First-principles data

compound  symmetry  system  method  remark  result  experiment
Sr<sub>3</sub>Cr<sub>2</sub>O<sub>8</sub>  C2  -  DFT-HSE06  doubtful  calculated widest gap near the Fermi level 2.286 eV  -
SrYCuSeTe<sub>2</sub>  Cmcm  -  DFT-HSE06  -  calculated widest gap near the Fermi level 1.382 eV; calculated gap between filled and empty levels 1.382 eV  -
Ag2HgSnSSe3  Cm  -  DFT-HSE06  -  calculated widest gap near the Fermi level 0.519 eV; calculated gap between filled and empty levels 0.519 eV  -
Ca<sub>2</sub>Nb<sub>2</sub>O<sub>7</sub>  Fd-3m  tellurium-on-calcium substitution, site fraction 1/8  DFT-HSE06  -  calculated widest gap near the Fermi level 1.261 eV; calculated gap between filled and empty levels 1.217 eV; net spin moment of the cell 2 μB  undoped Ca2Nb2O7 (phase not stated): band gap 4.3 eV (powder)
Mg3Al2Se6  R3  neutral Al interstitial, 33-atom cell  TASK  doubtful  calculated widest gap near the Fermi level 0.893 eV  -
Sn<sub>2</sub>TiO<sub>4</sub>  P4<sub>2</sub>/mbc  -  HLE16  -  calculated widest gap near the Fermi level 0.993 eV; calculated gap between filled and empty levels 0.993 eV  band gap 1.5 eV (powder, surface photovoltage spectroscopy)
Cu2ZnSnS4  I-42m  Nb substituting for Cu, 1 in 10  DFT-HSE06  doubtful: the moment doesn't fit the electron count, so bands are partly filled on this k-mesh  calculated widest gap near the Fermi level 0.312 eV; calculated gap between filled and empty levels 0.000 eV; net spin moment of the cell 0.750 μB; largest spin moment on one atom 0.834 μB  -
Hg<sub>3</sub>Zn<sub>5</sub>S<sub>4</sub>Te<sub>4</sub>  Pm  neutral missing tellurium atom (site 1 of 4), 32 atoms per supercell  DFT-HSE06  -  calculated widest gap near the Fermi level 0.503 eV; calculated gap between filled and empty levels 0.503 eV  -
CaV2O6  C2/m  -  DFT-HSE06  -  calculated widest gap near the Fermi level 4.431 eV; calculated gap between filled and empty levels 4.431 eV  -
β-HgS  F-43m  -  DFT-HSE06  -  calculated widest gap near the Fermi level 0.450 eV; calculated gap between filled and empty levels 0.450 eV  HgS (F-43m): optical gap 0.54 eV (film, absorption edge from transmission and reflection)
SrSnO<sub>3</sub>  Cmcm  silicon-on-tin substitution, site fraction 1/6  DFT-HSE06  -  calculated widest gap near the Fermi level 3.852 eV; calculated gap between filled and empty levels 3.852 eV  undoped SrSnO3 (perovskite, Pnma): optical gap 4.06 eV
Ba<sub>2</sub>Cu<sub>3</sub>VS<sub>6</sub>  C2/c  antimony-on-sulfur substitution (4-fold site), site fraction 1/12  DFT-HSE06  -  calculated widest gap near the Fermi level 0.874 eV; calculated gap between filled and empty levels 0.000 eV  -
TaTe<sub>2</sub>H  R3m  bromine-on-tellurium substitution (site 2 of 2), site fraction 1/32  optPBE-vdW  -  calculated widest gap near the Fermi level 1.230 eV; calculated gap between filled and empty levels 0.000 eV  -
ReSTe  I-4m2  -  DFT-HSE06  -  calculated widest gap near the Fermi level 0.574 eV; calculated gap between filled and empty levels 0.574 eV  -
Pb<sub>4</sub>Sn<sub>2</sub>SeTe<sub>5</sub>  P3m1  silver-on-lead substitution (site 4 of 4), site fraction 1/12  DFT-HSE06  -  calculated widest gap near the Fermi level 0.851 eV; calculated gap between filled and empty levels 0.000 eV  -
LiGaSi  F-43m  -  DFT-HSE06  -  calculated widest gap near the Fermi level 0.562 eV; calculated gap between filled and empty levels 0.562 eV  -
2H-CuAlO<sub>2</sub>  P6<sub>3</sub>/mmc  thallium-on-aluminum substitution, site fraction 1/18  DFT-HSE06  -  calculated widest gap near the Fermi level 3.116 eV; calculated gap between filled and empty levels 3.116 eV  -
Cd<sub>4</sub>Sn<sub>5</sub>GeO<sub>16</sub>  P-1  neutral missing oxygen atom (site 4 of 8), 52 atoms per supercell  AM05  -  calculated widest gap near the Fermi level 1.053 eV; calculated gap between filled and empty levels 1.053 eV  -
delafossite YCuO<sub>2</sub>  R-3m  lead-on-yttrium substitution, site fraction 1/7  PBEsol+U  -  calculated widest gap near the Fermi level 2.807 eV; calculated gap between filled and empty levels 0.059 eV  undoped YCuO2 (phase not stated): optical gap 3.5 eV
CdHgZn6Se8  P-42m  neutral Cd interstitial, 32-atom cell  DFT-HSE06  -  calculated widest gap near the Fermi level 0.408 eV; calculated gap between filled and empty levels 0.306 eV  -
M-type YTaO<sub>4</sub>  -  scandium-on-tantalum substitution, site fraction 1/4  MS1  -  calculated widest gap near the Fermi level 3.608 eV; calculated gap between filled and empty levels 0.706 eV  undoped YTaO4 (C2/c): band gap 5.0 eV (transmittance)
CuF<sub>3</sub>  P6<sub>3</sub>22  cadmium-on-copper substitution, site fraction 1/6  DFT-r2SCAN  -  calculated widest gap near the Fermi level 0.891 eV; calculated gap between filled and empty levels 0.000 eV  -
wolframite InTaO<sub>4</sub>  -  platinum-on-tantalum substitution, doped with 12.5% platinum  r²SCAN+D3(BJ)-ATM  -  calculated widest gap near the Fermi level 2.314 eV; calculated gap between filled and empty levels 0.360 eV  -
monoclinic LaNbO<sub>4</sub>  -  ruthenium-on-niobium substitution, site fraction 1/4  DFT-r2SCAN  -  calculated widest gap near the Fermi level 1.160 eV; calculated gap between filled and empty levels 0.449 eV  LaNbO4 (C2/c): optical gap 4.35 eV (from a fit that allows for excitons, at an unstated temperature, by diffuse reflectance, on a powder)
ordered InSe<sub>0.75</sub>S<sub>0.25</sub>  Pmm2  silicon-on-indium substitution (site 4 of 4), site fraction 1/16  HSE06+D3(BJ)  doubtful  calculated widest gap near the Fermi level 0.820 eV  -
MgBeZn<sub>2</sub>O<sub>4</sub>  I-42m  -  TASK  -  calculated widest gap near the Fermi level 3.775 eV; calculated gap between filled and empty levels 3.775 eV  -
ordered Sn<sub>0.8</sub>Ge<sub>0.2</sub>Se  I4  antimony-on-germanium substitution, site fraction 1/4  DFT-r2SCAN  -  calculated widest gap near the Fermi level 0.348 eV; calculated gap between filled and empty levels 0.000 eV  -
Mg2CdZn2O5  Imm2  Hg substituting for Zn (site 1 of 2), 1 in 10  DD-r²SCANH  -  calculated widest gap near the Fermi level 3.363 eV; calculated gap between filled and empty levels 3.363 eV  -
vacancy-ordered double perovskite K<sub>2</sub>TiCl<sub>6</sub>  Fm-3m  strontium-on-potassium substitution, site fraction 1/8  r²SCAN+D3(BJ)  doubtful: the cells may be in different spin or electronic states, so their differences needn't come from the stated change  calculated widest gap near the Fermi level 2.251 eV  -
Cd<sub>2</sub>Hg<sub>3</sub>Zn<sub>3</sub>S<sub>8</sub>  P-4  magnesium-on-zinc substitution (site 1 of 2), site fraction 1/6  RS-DDH  -  calculated widest gap near the Fermi level 1.818 eV; calculated gap between filled and empty levels 1.818 eV  -
orthorhombic BaTiO<sub>3</sub>  -  -  DFT (LDA)  -  calculated widest gap near the Fermi level 2.299 eV; calculated gap between filled and empty levels 2.299 eV  BaTiO3 (P4mm): band gap 3.23 eV
Cd<sub>2</sub>Zn<sub>2</sub>S<sub>3</sub>Te  Pm  -  DFT-HSE06  -  calculated widest gap near the Fermi level 1.647 eV; calculated gap between filled and empty levels 1.647 eV  -